DFT results

zircon-type yttrium vanadate by r2SCAN -> arithmetic mean of the Voigt and Reuss shear moduli 53.33 GPa, Hill-averaged Young's modulus 142.0 GPa, single-crystal elastic constant C11 254.2 GPa, single-crystal elastic constant C12 50.26 GPa, single-crystal elastic constant C13 88.64 GPa [experiment: Young's modulus 133 GPa, C11 244.5 GPa (zircon, 300 K, ultrasonic), C12 48.9 GPa, C13 81.2 GPa]
rhombohedral C5 Hf1 Ti4 (space group #166), +3% uniaxial strain along [11-20] by PBEsol -> volume per atom 11 Å³ per atom
NaBrF2 (space group R-3m), -1.2% biaxial strain in the (0001) plane by rSCAN -> strain-induced change in total energy 1.032 meV/atom, mean in-plane stress (negative in compression) -0.567 GPa
orthorhombic C14H9I (space group #62) by r2SCAN+D3(BJ) -> a-axis lattice constant 23.13 Å, cell length b 9.576 Å, lattice constant c 4.804 Å, crystallographic density Dx 1.898 g/cm³, average distance from each atom to its closest neighbor 1.176 Å, shortest H–neighbor distance in the first coordination shell 1.082 Å [experiment: a = 23.161, b = 9.844, c = 4.833 Å (293 K, diffraction, on the paper's own axes)]
orthorhombic As3 Bi1 La4 Mg4 O2 (space group #38) by r2SCAN+D3(BJ)-ATM -> formation energy -1.6 eV atom⁻¹
MgRh2CoC (space group P4/mmm) by r2SCAN -> a-axis lattice constant 4.043 Å, lattice constant c 3.777 Å, crystallographic density Dx 8.095 g/cm³, average distance from each atom to its closest neighbor 2.118 Å
W5TiN6 (space group P3m1) by TASK -> electronic density of states near the Fermi level (within about 0.4 eV) 0.528 states/eV per atom
MgZrIrCo (space group P4/nmm) by r2SCAN -> volume per atom 16 Å³ per atom
ZrIr7 (space group Fm-3m) by LDA -> electronic density of states near the Fermi level (within about 0.2 eV) 0.757 states/eV per atom
monoclinic Hg1 Mg2 S1 Se3 Zn1 (space group #8), at 3 GPa by PBEsol -> volume per atom 24 Å³ per atom
orthorhombic silver orthothiophosphate (space group #31), +2.25% shear strain between [001] and [010] by PBEsol -> CBM effective mass 0.20 m_0
tetragonal Cr1 Pt9 Ti2 (space group #123) by MACE-MPA-0 (machine-learned potential) -> single-crystal elastic constant C44 122.9 GPa, Poisson's ratio νH in the Hill approximation 0.309, longitudinal acoustic velocity (polycrystalline average) 4.738 km s⁻¹, polycrystalline transverse sound velocity 2.493 km s⁻¹, elastic-constant Debye temperature TD 334.2 K